DFT results

| compound | symmetry | system | method | remark | result | experiment |
|---|---|---|---|---|---|---|
| Y<sub>2</sub>InPb<sub>5</sub> | I4/mmm, no. 139 | - | MACE-MPA-0 (machine-learned potential) | - | elastic stiffness coefficient c<sub>44</sub> 18.77 GPa; Hill-averaged Poisson ratio 0.364; polycrystalline longitudinal sound velocity 2.654 km s⁻¹; polycrystalline shear wave velocity 1.226 km s⁻¹; Debye temperature from elastic constants 134.6 K | - |
| ordered Cd<sub>0.5</sub>Hg<sub>0.5</sub>Te | P-4m2, no. 115 | - | Stillinger-Weber (force field) | - | elastic stiffness coefficient c<sub>44</sub> 20.36 GPa; Hill-averaged Poisson ratio 0.323; polycrystalline longitudinal sound velocity 3.059 km s⁻¹; polycrystalline shear wave velocity 1.565 km s⁻¹; Debye temperature from elastic constants 161.3 K | - |
| ordered InP<sub>0.5</sub>Sb<sub>0.5</sub> | P-4m2, no. 115 | - | DFT-r2SCAN | - | elastic stiffness coefficient c<sub>44</sub> 34.02 GPa; Hill-averaged Poisson ratio 0.285; Vickers hardness (empirical model) 4.044 GPa; polycrystalline longitudinal sound velocity 4.122 km s⁻¹; polycrystalline shear wave velocity 2.259 km s⁻¹; Debye temperature from elastic constants 240.7 K | - |
| Pb<sub>2</sub>SnCd<sub>2</sub>Se<sub>5</sub> | R3m, no. 160 | - | PET-MAD-S 1.6 (machine-learned potential) | - | elastic stiffness coefficient c<sub>44</sub> 26.77 GPa | - |
| Sr2HfNbO6 | P4/mmm | - | SevenNet-l3i5 (machine-learned potential) | - | elastic stiffness coefficient c<sub>44</sub> 50.74 GPa; Hill-averaged Poisson ratio 0.308; polycrystalline longitudinal sound velocity 6.382 km s⁻¹; polycrystalline shear wave velocity 3.362 km s⁻¹; Debye temperature from elastic constants 464.5 K | - |
| TiCoAgAl | P4mm | - | EAM (force field) | doubtful: it relaxed to a cell whose proportions differ from the given one's by over 8% | elastic stiffness coefficient c<sub>44</sub> 48.40 GPa; Hill-averaged Poisson ratio 0.345; polycrystalline longitudinal sound velocity 4.974 km s⁻¹; polycrystalline shear wave velocity 2.417 km s⁻¹; Debye temperature from elastic constants 322.6 K | - |
| SrAl<sub>2</sub>SnO<sub>6</sub> | P4/mmm, no. 123 | - | rigid-ion Morse (force field) | - | elastic stiffness coefficient c<sub>44</sub> 109.4 GPa; Hill-averaged Poisson ratio 0.335; polycrystalline longitudinal sound velocity 7.157 km s⁻¹; polycrystalline shear wave velocity 3.564 km s⁻¹; Debye temperature from elastic constants 546.1 K | - |
| Pd<sub>4</sub>GeV | P-6m2, no. 187 | - | MACE-MPA-0 (machine-learned potential) | - | elastic stiffness coefficient c<sub>44</sub> 20.48 GPa | - |
| palladium | - | - | DFT-PBEsol | - | elastic stiffness coefficient c<sub>44</sub> 78.79 GPa | C44 = 71.6 GPa (single crystal, 298 K) |
| CaPb2Sb2 | P-3m1 | - | DFT-PBEsol | - | elastic stiffness coefficient c<sub>44</sub> 11.46 GPa; Hill-averaged Poisson ratio 0.433 | - |
| pyrochlore Lu<sub>2</sub>Zr<sub>2</sub>O<sub>7</sub> | Fd-3m, no. 227 | - | DFT-PBEsol | - | elastic stiffness coefficient c<sub>44</sub> 83.20 GPa; Hill-averaged Poisson ratio 0.281; polycrystalline longitudinal sound velocity 6.256 km s⁻¹; polycrystalline shear wave velocity 3.451 km s⁻¹; Debye temperature from elastic constants 491.5 K | - |
| Sn5Ge2Si5 | P3m1 | - | PET-OMat-S (machine-learned potential) | - | elastic stiffness coefficient c<sub>44</sub> 20.30 GPa | - |
| MnPtAs | P4<sub>2</sub>/mmc, no. 131 | - | MACE-MPA-0 (machine-learned potential) | - | elastic stiffness coefficient c<sub>44</sub> 23.65 GPa; Hill-averaged Poisson ratio 0.404; polycrystalline longitudinal sound velocity 3.984 km s⁻¹; polycrystalline shear wave velocity 1.596 km s⁻¹; Debye temperature from elastic constants 204.0 K | - |
| antimony sulfide | R-3m, no. 166 | - | vdW-DF-cx | - | elastic stiffness coefficient c<sub>44</sub> 29.95 GPa; Hill-averaged Poisson ratio 0.223 | - |
| NaAlTe<sub>2</sub> | P3m1, no. 156 | - | SevenNet-0 (machine-learned potential) | - | elastic stiffness coefficient c<sub>44</sub> 2.07 GPa; Hill-averaged Poisson ratio 0.386; polycrystalline longitudinal sound velocity 2.574 km s⁻¹; polycrystalline shear wave velocity 1.111 km s⁻¹; Debye temperature from elastic constants 113.7 K | - |
| Sn3Ge5Si4 | P3m1 | - | PET-MAD-S 1.6 (machine-learned potential) | - | elastic stiffness coefficient c<sub>44</sub> 30.17 GPa; Hill-averaged Poisson ratio 0.261; Vickers hardness (empirical model) 5.356 GPa; polycrystalline longitudinal sound velocity 4.866 km s⁻¹; polycrystalline shear wave velocity 2.767 km s⁻¹; Debye temperature from elastic constants 313.8 K | - |
| MnNiC<sub>2</sub>O<sub>6</sub> | R-3, no. 148 | - | PET-OMat-S (machine-learned potential) | - | elastic stiffness coefficient c<sub>44</sub> 43.67 GPa; Hill-averaged Poisson ratio 0.292; polycrystalline longitudinal sound velocity 6.822 km s⁻¹; polycrystalline shear wave velocity 3.699 km s⁻¹; Debye temperature from elastic constants 569.7 K | - |
| In2AlP3 | I-4m2 | on the lattice of In2AlAs3 | PET-OMat-S (machine-learned potential) | - | elastic stiffness coefficient c<sub>44</sub> 40.71 GPa; Hill-averaged Poisson ratio 0.149; polycrystalline longitudinal sound velocity 4.775 km s⁻¹; polycrystalline shear wave velocity 3.066 km s⁻¹; Debye temperature from elastic constants 332.5 K | - |
| In<sub>4</sub>NPAs<sub>2</sub> | P-42m, no. 111 | - | PET-MAD-S 1.6 (machine-learned potential) | - | elastic stiffness coefficient c<sub>44</sub> 37.43 GPa | - |
| CoPt<sub>2</sub>Ni | I-4m2, no. 119 | - | SevenNet-l3i5 (machine-learned potential) | - | elastic stiffness coefficient c<sub>44</sub> 110.5 GPa; Hill-averaged Poisson ratio 0.357; polycrystalline longitudinal sound velocity 4.634 km s⁻¹; polycrystalline shear wave velocity 2.184 km s⁻¹; Debye temperature from elastic constants 307.5 K | - |
| ordered InGa<sub>0.5</sub>Al<sub>0.5</sub>O<sub>3</sub> | R3, no. 146 | - | SevenNet-0 (machine-learned potential) | - | elastic stiffness coefficient c<sub>44</sub> 61.64 GPa; Hill-averaged Poisson ratio 0.328; polycrystalline longitudinal sound velocity 6.550 km s⁻¹; polycrystalline shear wave velocity 3.315 km s⁻¹; Debye temperature from elastic constants 493.5 K | - |
| Hf2ZrV2O10 | R3m | - | PET-OMat-S (machine-learned potential) | - | elastic stiffness coefficient c<sub>44</sub> 178.0 GPa; Hill-averaged Poisson ratio 0.293; polycrystalline longitudinal sound velocity 7.273 km s⁻¹; polycrystalline shear wave velocity 3.935 km s⁻¹; Debye temperature from elastic constants 600.5 K | - |
| Sc<sub>2</sub>O<sub>2</sub>Te | I4/mmm, no. 139 | - | DFT-PBE | - | elastic stiffness coefficient c<sub>44</sub> 18.47 GPa; Hill-averaged Poisson ratio 0.298; polycrystalline longitudinal sound velocity 5.379 km s⁻¹; polycrystalline shear wave velocity 2.884 km s⁻¹; Debye temperature from elastic constants 376.5 K | - |
| rock-salt tantalum carbide | Fm-3m, no. 225 | - | DFT (LDA) | - | elastic stiffness coefficient c<sub>44</sub> 193.8 GPa; Hill-averaged Poisson ratio 0.226; polycrystalline longitudinal sound velocity 6.818 km s⁻¹; polycrystalline shear wave velocity 4.057 km s⁻¹; Debye temperature from elastic constants 605.9 K | C44 = 190 GPa (B1, single crystal, neutron data), Poisson's ratio = 0.24 (298 K), Debye temperature = 572 K (NaCl type, from elastic constants) |
| Fe<sub>2</sub>CoIn | P4/mmm, no. 123 | - | PET-OMat-S (machine-learned potential) | - | elastic stiffness coefficient c<sub>44</sub> 77.35 GPa; Hill-averaged Poisson ratio 0.325 | - |
| purple plague (Al<sub>2</sub>Au) | Fm-3m, no. 225 | - | DFT-PBE | - | elastic stiffness coefficient c<sub>44</sub> 49.25 GPa; Hill-averaged Poisson ratio 0.338; polycrystalline longitudinal sound velocity 4.565 km s⁻¹; polycrystalline shear wave velocity 2.260 km s⁻¹; Debye temperature from elastic constants 285.0 K | Debye temperature = 192 K (from 197Au recoil-free fraction, Mössbauer recoil-free fraction) |
| IrNi<sub>2</sub>Cu<sub>2</sub> | I4/mmm, no. 139 | - | PET-OMat-S (machine-learned potential) | - | elastic stiffness coefficient c<sub>44</sub> 103.8 GPa; Hill-averaged Poisson ratio 0.338; polycrystalline longitudinal sound velocity 4.881 km s⁻¹; polycrystalline shear wave velocity 2.412 km s⁻¹; Debye temperature from elastic constants 351.3 K | - |
| TiCuAl2 | P4/mmm | - | EAM (force field) | doubtful: it relaxed to a cell whose proportions differ from the given one's by over 8% | elastic stiffness coefficient c<sub>44</sub> 47.20 GPa; Hill-averaged Poisson ratio 0.303; polycrystalline longitudinal sound velocity 5.382 km s⁻¹; polycrystalline shear wave velocity 2.863 km s⁻¹; Debye temperature from elastic constants 379.4 K | - |
| gold | - | - | DFT (LDA) | - | elastic stiffness coefficient c<sub>44</sub> 37.77 GPa; Hill-averaged Poisson ratio 0.438; polycrystalline longitudinal sound velocity 3.416 km s⁻¹; polycrystalline shear wave velocity 1.135 km s⁻¹; Debye temperature from elastic constants 150.5 K | C44 = 42 GPa (fcc), Poisson's ratio = 0.42 (hard drawn), longitudinal speed of sound = 3240 m/s (293 K, hard drawn), transverse speed of sound = 1.2 km/s (polycrystal, 295 K), Debye temperature = 170 K (fcc) |
| wurtzite magnesium oxide | - | at the lattice parameters of ZnO | PET-OMat-S (machine-learned potential) | - | elastic stiffness coefficient c<sub>44</sub> 54.31 GPa; Hill-averaged Poisson ratio 0.280; polycrystalline longitudinal sound velocity 8.179 km s⁻¹; polycrystalline shear wave velocity 4.522 km s⁻¹; Debye temperature from elastic constants 647.9 K | unstrained MgO (Fm-3m): longitudinal speed of sound = 9.65 km/s (295 K, Voigt-Reuss-Hill average of measured elastic constants); unstrained MgO (periclase, Fm-3m): Debye temperature = 946 K (single crystal); unstrained MgO (rock salt, Fm-3m): Poisson's ratio = 0.18 (293 K), transverse speed of sound = 6.05 km/s (polycrystal) |
| Ba<sub>2</sub>MnCrO<sub>6</sub> | P4/mmm, no. 123 | - | MACE-MPA-0 (machine-learned potential) | not the ground state | elastic stiffness coefficient c<sub>44</sub> 79.77 GPa | - |
| ordered Hg<sub>0.5</sub>Cd<sub>0.5</sub>S<sub>0.5</sub>Te<sub>0.5</sub> | R3m, no. 160 | - | Stillinger-Weber (force field) | - | elastic stiffness coefficient c<sub>44</sub> 21.16 GPa | - |